Simulation summary

1. Rb2BeSiO4 (F-43m): G₀W₀@r²SCAN G0W0-corrected r2SCAN minimum direct band gap 7.92 eV, Eg,dir − Eg (G0W0 on r2SCAN) 0.01 eV
2. M'-type lutetium tantalate: G₀W₀@r²SCAN G0W0-corrected r2SCAN minimum direct band gap 6.71 eV, Eg,dir − Eg (G0W0 on r2SCAN) 0.35 eV
3. Ca4TiN4 (P-1), start: r²SCAN: G₀W₀@r²SCAN G0W0-corrected r2SCAN minimum direct band gap 2.76 eV, Eg,dir − Eg (G0W0 on r2SCAN) 0.14 eV
4. Cs3Li2MgPSeS (P4/nmm), start: r²SCAN: G₀W₀@r²SCAN G0W0-corrected r2SCAN minimum direct band gap 2.68 eV, Eg,dir − Eg (G0W0 on r2SCAN) 0.00 eV
5. HgCdTeSe (I2_12_12_1), start: r²SCAN: G₀W₀@r²SCAN G0W0-corrected r2SCAN minimum direct band gap 0.55 eV, Eg,dir − Eg (G0W0 on r2SCAN) 0.00 eV
6. Cs3RbTlAl3S8 (C2), start: r²SCAN: G₀W₀@r²SCAN G0W0-corrected r2SCAN minimum direct band gap 4.16 eV, Eg,dir − Eg (G0W0 on r2SCAN) 0.00 eV
7. ordered CdTe0.5Se0.5 (R3m), start: r²SCAN: G₀W₀@r²SCAN G0W0-corrected r2SCAN minimum direct band gap 1.30 eV, Eg,dir − Eg (G0W0 on r2SCAN) 0.00 eV
8. ordered BSe0.5S0.5 (R3m), start: r²SCAN: G₀W₀@r²SCAN G0W0-corrected r2SCAN minimum direct band gap 4.47 eV, Eg,dir − Eg (G0W0 on r2SCAN) 1.41 eV
9. GaAlGe2Se2 (R3m), start: r²SCAN: G₀W₀@r²SCAN G0W0-corrected r2SCAN minimum direct band gap 1.58 eV, Eg,dir − Eg (G0W0 on r2SCAN) 0.03 eV
10. LiIn4Al3As6Te2 (P-4m2), start: r²SCAN: G₀W₀@r²SCAN G0W0-corrected r2SCAN minimum direct band gap 1.70 eV, Eg,dir − Eg (G0W0 on r2SCAN) 0.00 eV
11. HgS (mercuric sulfide) (Pnma), start: r²SCAN: G₀W₀@r²SCAN G0W0-corrected r2SCAN minimum direct band gap 2.99 eV, Eg,dir − Eg (G0W0 on r2SCAN) 0.42 eV [measured: HgS (P3221): band gap = 2.0 eV]
12. CdTe2 (Pa-3), start: r²SCAN: G₀W₀@r²SCAN G0W0-corrected r2SCAN minimum direct band gap 1.39 eV, Eg,dir − Eg (G0W0 on r2SCAN) 0.27 eV